First-principles data

| Formula | Symmetry | System | Method | Remark | Result | observed |
|---|---|---|---|---|---|---|
| GdGaAl2O6 | Cm, No. 8 | in the unit cell of InGaAl2O6 | GGA-PBEsol | - | largest spin moment on one atom 6.616 μB | - |
| wurtzite BP | - | +2% (0001) biaxial strain, out-of-plane dimension fixed | GGA-PBE | - | mean distance to the nearest neighbour 1.993 Å; shortest distance from P to its first shell of neighbours 1.993 Å; longest distance from P to its first shell of neighbours 1.995 Å | - |
| TiN | - | - | rSCAN | without LO-TO splitting | highest zone-center phonon 518 cm-1 | - |
| FeNbS4 | P-6m2 | - | r²SCAN | - | density of states within about 0.2 eV of the Fermi level 0.492 states/eV per atom; spin polarisation near the Fermi level -20.97 %; largest spin moment on one atom 2.534 μB | - |
| CrTaS4 | P-6m2, No. 187 | at 0.5 GPa | LDA (VWN) | - | calculated band gap 0.00 eV | - |
| SrCaMnF6 | Aea2 | - | PBE+U | - | largest spin moment on one atom 4.680 μB | - |
| In4Ga3As7 | R3m, No. 160 | ordering with R3m symmetry, 43% of pairs unlike | GGA-PBE | - | volume 27.2 Å³/atom | - |
| 2H-MoTe2 | - | - | rev-vdW-DF2 | - | volume 25.3 Å³/atom | volume 24.96 Å³/atom (diffraction) |
| LuIn2Ga | P4/mmm, No. 123 | uniaxial [100] strain of +1.6% | GGA-PBEsol | - | volume 21.6 Å³/atom | - |
| Ga3AlN2Sb2 | Pmm2, No. 25 | - | GGA-PBEsol | - | formation energy -0.07 eV/atom | - |
| Hf6C5 | C2/m | +2.4% biaxial strain in the (001) plane | GGA-PBEsol | - | longest distance from Hf to its first shell of neighbours 2.375 Å; strain normal to the (001) plane -1.248 % | - |
| Hf2MoNbO8 | Amm2, No. 38 | - | PW91 | - | calculated band gap 0.00 eV | - |